Calculated properties

At the HSE06 hybrid DFT level, a random alloy of Mo(Se₁₋ₓSₓ)₂ (x = 0.75) (#194) shows a computed band gap with spin-orbit coupling of 1.46 eV, a least direct gap at the points calculated of 2.09 eV and a computed gap bowing of 0.00 eV. When MoSe0.5S1.5 (alloy, P63/mmc) is measured, the optical gap is 1.79 eV (1 layer, photoluminescence).
At the r²SCAN with HSE06 band edges level, substitutional Mn on the Hf site in Ca₃HfZr₂N₆ (#12) (under the most favorable growth conditions for the defect) (remark: further charges may be stable) shows a formation energy with Fermi level at valence band top (charge +3) of 1.82 eV.
According to HSE06 hybrid DFT, TlTcBr₆ (#12) has a computed layer band gap of 0.76 eV.
According to r²SCAN with HSE06 band edges, a W monovacancy in Sr₃WN₄ (#31) has a unpaired electrons (charge +3) of 1, a unpaired electrons (charge +2) of 0.00, a unpaired electrons (charge +1) of 1, a unpaired electrons (charge 0) of 0.00, a unpaired electrons (charge -1) of 1 and a unpaired electrons (charge -2) of 0.00.